{"compound": "CrTi6C4Al", "space_group": "P-6m2", "system": "+1% biaxial strain in the (0001) plane, other dimensions held", "method": "PBEsol", "magnetic moment per atom [μB per atom]": 0.2}
{"compound": "SrCd2As2", "space_group": "P-3m1", "system": "-1.2% biaxial strain in the (0001) plane", "method": "PBEsol", "lattice constant a [Å]": 4.388, "lattice parameter c [Å]": 7.399, "density [g/cm3]": 6.221, "⟨dNN⟩ [Å]": 2.776, "minimum first-shell distance around As [Å]": 2.687, "longest As–neighbour distance in the first coordination sphere [Å]": 3.131, "measured": "unstrained SrCd2As2 (P-3m1): a = 4.46, c = 7.42 Å"}
{"compound": "Ac3Ge", "space_group": "P6_3/mmc", "method": "PET-OMat-S (machine-learned potential)", "atomic volume [Å3/atom]": 35}
{"compound": "Cr5Te8", "space_group": "P-3m1", "system": "P = 0.5 GPa", "method": "PBE", "magnetic moment per atom [μB per atom]": 1.1, "measured": "CrTe1.6 (alloy, C2/m) at ambient pressure: saturation moment per atom 0.9231 μB (saturation magnetization)"}
{"compound": "AlLaO6SnTi", "space_group": "F-43m", "method": "LDA", "computed lowest direct band-gap energy E_dir [eV]": 2.086}
{"compound": "PbSrHf2O6", "space_group": "Pmm2", "method": "PBE", "B0 [GPa]": 136}
{"compound": "Ti2ZrMoC4", "space_group": "C2/m", "system": "-0.5% biaxial strain in the (001) plane", "method": "r2SCAN", "DOS within ~0.2 eV of EF [states/eV per atom]": 0.326, "strain-induced change in total energy [meV/atom]": 1.083, "average in-plane stress (tensile positive) [GPa]": -3.071}
{"compound": "Ge2N4Sn", "space_group": "R3m", "method": "PET-MAD-S 1.6 (machine-learned potential)", "elastic stiffness coefficient c44 [GPa]": 118.6}